DFT results

Y₃Pt₂Ga₉ (space group Immm) was studied in DFT-r2SCAN, where its volume equals 18 Å³/atom. Within DFT-r2SCAN, MoCr22C6 (space group Fm-3m) is found to have a volume of 11 Å³/atom. HfCo₂B₂ (space group I4/mmm) was studied in DFT-r2SCAN, where its volume equals 10 Å³/atom. GdZnGe (space group P6₃/mmc) was studied in DFT-r2SCAN, where its volume equals 21 Å³/atom. Within r2SCAN+rVV10, SrY₂Te₄ (space group P2/m) is found to have a volume of 36 Å³/atom. Within DFT-r2SCAN, Ni₆AlSi (space group P4/mmm) is found to have a volume of 11 Å³/atom. Within DFT-r2SCAN, Fe₂Ni (space group P3̄m1) is found to have a volume of 12 Å³/atom. Within DFT-PBEsol, Ti₂NbSi (space group P4₂/n) is found to have a volume of 16 Å³/atom. La₂CoH₆ (space group Fm3̄m) was studied in DFT-r2SCAN, where its volume equals 11 Å³/atom. Within DFT-r2SCAN, Sr₂CuO₄ (space group I4/mmm) is found to have a volume of 13 Å³/atom. LaRhGe₃ (space group I4mm) was studied in DFT-r2SCAN, where its volume equals 20 Å³/atom. CuZn₂AlTe₄ (space group I4̄2m) was studied in DFT-r2SCAN, where its volume equals 28 Å³/atom. Within DFT-r2SCAN, Th₃B₂C₃ (space group P2/m) is found to have a volume of 16 Å³/atom. Experiment gives LiMnO2 (Pmmn) a volume of 9.23 Å³/atom (diffraction). Within r2SCAN+U, lithium manganese(III) oxide (space group Pmmn) is found to have a volume of 9 Å³/atom. Within r2SCAN+rVV10, Pt₃Te₂ (space group R32) is found to have a volume of 21 Å³/atom. Cu₂CoO₄ (space group Fd3̄m) was studied in r2SCAN+U+rVV10, where its volume equals 10 Å³/atom.